First-principles data

Q: What does DFT-LDA give for a two-dimensional crystal of ClCrP (P3m1) (4L)?
A: The magnetization M is 0.67 μB/atom.

Task: estimate the PBE+D3(BJ) result for a (11-20)-oriented surface of AsIn<sub>3</sub>PSb (P3m1) (6.5 Å thick layer).
Answer: electron affinity (EA) 4.42 eV

Task: estimate the DFT (PBEsol) result for a (100)-oriented surface of As<sub>2</sub>Na<sub>2</sub>Pd (Cmcm) (12.0 Å thick layer).
Answer: workfunction 3.07 eV

Q: What does PET-OMAD-S+D3(BJ) (machine-learned potential) give for a P substitutional on Se (P<sub>Se</sub>) (site 2 of 2) in gamma-gallium selenide (R3m) (substituted fraction x = 1/14)?
A: The substitution energy is 1.09 eV.

Task: estimate the DFT (PBE) result for a (100)-oriented surface of gallium phosphate (GaPO<sub>4</sub>) (I-4) (7.4 Å thick layer).
Answer: VBM depth below vacuum 8.55 eV

Q: What does HSE06 hybrid DFT give for O<sub>8</sub>TiV<sub>3</sub> (C2/m)?
A: The maximum spin magnetic moment on a single atom is 0.821 μ_B.

Task: estimate the DFT (PBE) result for Mg<sub>2</sub>N<sub>6</sub>Si<sub>3</sub>Zn (P31m) (remark: doubtful).
Answer: ε(0) 9.9

Q: What does r²SCAN+rVV10 give for a N substitutional on O (N<sub>O</sub>) (site 2 of 3) in chromium trioxide (CrO<sub>3</sub>) (Ama2) (16.7% N doping)?
A: The net magnetic moment of the simulation cell (spin only) is 1 μ_B and the maximum spin magnetic moment on a single atom is 0.563 μ_B.

Task: estimate the DFT (PBEsol) result for a Se substitutional on N (Se<sub>N</sub>) (site 4 of 5) in CN<sub>5</sub>Nb<sub>3</sub>Ta<sub>3</sub> (P4mm) (20% Se doping).
Answer: electronic density of states near the Fermi level (within about 0.4 eV) 0.420 states/eV per atom

Task: estimate the AM05 result for a (001)-oriented surface of bismuth selenochloride (BiSeCl) (Pnma) (11.2 Å thick layer).
Answer: electron affinity (EA) 4.12 eV

Q: What does DFT (PBE) give for a two-dimensional crystal of 2H-tungsten ditelluride (2L)?
A: The VBM depth below vacuum is 3.94 eV.

Q: What does DFT (PBEsol) give for a (001)-oriented surface of hafnium titanate (HfTiO<sub>4</sub>) (P2<sub>1</sub>) (5.0 Å thick layer)?
A: The calculated E<sub>g</sub> (direct) is 2.805 eV.

Q: What does GFN1-xTB (tight binding) give for Ag<sub>3</sub>CuI<sub>4</sub> (P-43m)?
A: The average volume per atom is 34.3 Å³ per atom.

Task: estimate the revTPSS result for a (11-20)-oriented surface of Cd<sub>2</sub>SeTe (R3m) (8.9 Å thick layer).
Answer: electron affinity (EA) 3.97 eV

Task: estimate the rev-vdW-DF2 result for a (110)-oriented surface of calcium chloride (CaCl<sub>2</sub>) (Fm-3m) (7.0 Å thick layer).
Answer: electron affinity (EA) 2.10 eV

Q: What does r2SCAN meta-GGA give for an Y substitutional on Hf (Y<sub>Hf</sub>) (site 1 of 2) in Hf<sub>3</sub>O<sub>8</sub>Zr (Amm2) (substituted fraction x = 1/6)?
A: The net magnetic moment of the simulation cell (spin only) is 1 μ_B and the maximum spin magnetic moment on a single atom is 0.435 μ_B.

Q: What does DFT-LDA give for a (100)-oriented surface of FLaTe (P4/nmm) (10.6 Å thick layer)?
A: The electron affinity (EA) is 3.37 eV.

Q: What does DFT-LDA give for Cd substituting for In in In (Fm-3m) (1 in 27)?
A: The electronic density of states near the Fermi level (within about 0.4 eV) is 0.437 states/eV per atom.

Task: estimate the DFT (PBEsol) result for a (010)-oriented surface of α-vanadium pentoxide (Pmmn) (17.5 Å thick layer).
Answer: calculated E<sub>g</sub> (direct) 1.530 eV
As measured, bulk V2O5 (Pmmn) has a smallest direct gap of 2.3 eV (powder, diffuse reflectance).

Q: What does DFT-LDA give for a neutral Ni-site vacancy (V<sub>Ni</sub>) in B20 nickel monosilicide (supercell size: 32 atoms)?
A: The electronic density of states near the Fermi level (within about 0.4 eV) is 0.381 states/eV per atom.

Q: What does r2SCAN meta-GGA give for a (110)-oriented surface of titanium monosilicide (TiSi) (Fm-3m) (9.0 Å thick layer) (remark: doubtful: it includes the strain energy of another functional's geometry)?
A: The surface energy γ is 2.05 J/m².

Task: estimate the DFT (PBEsol) result for CoFe<sub>5</sub> (Cmmm).
Answer: spin polarization near E<sub>F</sub> 22.36 % and maximum spin magnetic moment on a single atom 2.502 μ_B

Q: What does DFT (PBEsol) give for a (001)-oriented surface of Au<sub>2</sub>Mn (I4/mmm) (17.4 Å thick layer)?
A: The surface energy γ is 1.61 J/m².

Task: estimate the DFT (PBEsol) result for Ge<sub>2</sub>Si (C2/m).
Answer: average volume per atom 21.9 Å³ per atom

Q: What does DFT (PBEsol) give for P substituting for O (site 1 of 2) in HfThSi2O8 (I-4m2) (1 in 24)?
A: The calculated maximum bandgap in the neighbourhood of the Fermi energy is 1.775 eV and the calculated energy of the lowest unoccupied state relative to the highest occupied state is 0.636 eV.

Q: What does DFT (PBEsol) give for Ti<sub>5</sub>Zr (P-6m2)?
A: The lattice constant a is 2.942 angstrom and the c-axis length is 14.14 angstrom.

Q: What does revTPSS give for a W substitutional on Hf (W<sub>Hf</sub>) in C15 HfV<sub>2</sub> (Fd-3m) (25% W doping)?
A: The electronic density of states near the Fermi level (within about 0.4 eV) is 1.590 states/eV per atom.

Task: estimate the MACE-MPA-0 (machine-learned potential) result for a (001)-oriented surface of rutile hafnium oxide (8.1 Å thick layer).
Answer: surface energy γ 2.04 J/m²

Task: estimate the DFT (PBEsol) result for B<sub>4</sub>C<sub>4</sub>CaTi (P4/m).
Answer: lattice constant a 5.283 angstrom and c-axis length 3.249 angstrom

Q: What does DFT-LDA give for a (10-10)-oriented surface of PbSc<sub>2</sub> (P6<sub>3</sub>/mmc) (17.8 Å thick layer)?
A: The calculated band-gap energy is 0.00 eV.

Q: What does DFT-LDA give for an In substitutional on Pb (In<sub>Pb</sub>) in PbSe<sub>2</sub>Sn (R-3m) (substituted fraction x = 1/7)?
A: The lattice constant a is 4.206 angstrom, the c-axis length is 20.76 angstrom, the average bond length at the dopant site (6 nearest neighbors) is 2.982 angstrom and the relative change in volume per atom is -0.386 %.

Task: estimate the LAK result for AsSiTa (P4/nmm).
Answer: electronic density of states near the Fermi level (within about 0.4 eV) 0.222 states/eV per atom